Within PET-OMAD-S (machine-learned potential), stannite-type CZGSe (+2% [110] uniaxial strain) is found to have a volume of 21.5 Å^3/atom. In experiments on unstrained Cu2ZnGeSe4 (I-42m), the volume is 21.73 Å³/atom (diffraction). Within GGA-PBEsol, orthorhombic AgFe₂SbTe₄ (#39) (-2.4% isotropic strain within the (001) plane) is found to have a volume of 28.6 Å^3/atom. Within GGA-PBEsol, trigonal Ge₂Si₅C (#156) (at 3 gigapascals) is found to have a volume of 17.5 Å^3/atom. monoclinic barium strontium magnesium telluride (Ba₂SrMgTe₄) (#10) was studied in PET-OMat-S (machine-learned potential), where its volume equals 38.2 Å^3/atom.